Calculated properties

Within PBEsol+D3(BJ), tetragonal SrCuO2 is found to have a formation enthalpy of -1.82 eV atom⁻¹.
Within SevenNet-0 (machine-learned potential), YGaF6 (space group Fm-3m, No. 225) (remark: without LO-TO splitting) is found to have a highest Γ-point phonon frequency of 610 cm-1.
Cd2AgZn (space group P4mm, No. 99) was studied in r²SCAN, where its electronic DOS in a window of about ±0.2 eV centered on the Fermi energy equals 0.274 states/eV per atom, its average Fermi velocity equals 11.50 10⁵ m/s, its Drude plasma energy ħω_p averaged over directions equals 8.685 eV, its Drude ħω_p (ab-plane component) equals 8.668 eV, its ħω_p,c equals 8.718 eV and its ρ × λ (directional average) equals 9.830 10⁻¹⁶ Ω m².
VSi2 (space group Fddd) was studied in HSE, where its average volume per atom equals 12.4 Å³/atom. In experiments on VSi2 (P6422), the volume is 12.82 Å³/atom (diffraction).
Within GGA-PBEsol, ZrV2C2 (space group R-3m, No. 166) is found to have a lowest optical-branch frequency at the BZ center (negative for an imaginary mode) of 146.8 cm-1.
Si2SnGe (space group Cc, No. 9) (-1% uniaxial strain parallel to [001]) was studied in GFN1-xTB (tight binding), where its lowest optical-branch frequency at the BZ center (negative for an imaginary mode) equals 40.91 cm-1.
Within HSE, CdLa3O (space group Pm-3m, No. 221) (+2% uniaxial strain parallel to [110]) (remark: doubtful) is found to have an electronic DOS in a window of about ±0.2 eV centered on the Fermi energy of 0.543 states/eV per atom.
Within PBEsol+D3(BJ), SrZnS2O8 (space group P-3m1) (remark: doubtful: it includes the strain energy of another functional's geometry) is found to have a formation enthalpy of -1.92 eV atom⁻¹.
Within HSE, BaAl2O4 (space group P6322) (-1.5% uniaxial strain along [1-100]) is found to have a mean strain normal to the load axis of 0.391 %.
Within GGA-PBEsol, RbCsZnO2 (space group I4mm, No. 107) (remark: without LO-TO splitting) is found to have a highest Γ-point phonon frequency of 761 cm-1.
tetragonal SiS2 was studied in r²SCAN, where its bulk modulus K equals 30 GPa.
Within r²SCAN, Sn7Si (space group P-43m) is found to have a calculated density of 5.379 g/cc, an avg. NN distance r_NN of 2.721 Å, a lattice constant a of 6.425 Å and an avg. NN distance at the Sn site (4 neighbors) of 2.802 Å.
CaCuF6 (space group R-3, No. 148) (+1.6% (0001) biaxial strain) was studied in MS1, where its spin polarisation in the vicinity of the Fermi level equals 100 % and its largest on-site spin moment equals 0.651 μB.
Within GGA-PBEsol, Ag2HgSiTeSe3 (space group Pmn2_1, No. 31) is found to have a formation enthalpy of -0.18 eV atom⁻¹.
Pt3Ni2Au (space group P4/mmm, No. 123) (at 2.5 gigapascals) was studied in r²SCAN (remark: doubtful; without LO-TO splitting), where its highest Γ-point phonon frequency equals 248 cm-1.
Within rVV10, In4SeS3 (space group Cm, No. 8) (+0.5% (100) biaxial strain) is found to have a lowest optical-branch frequency at the BZ center (negative for an imaginary mode) of 42.73 cm-1.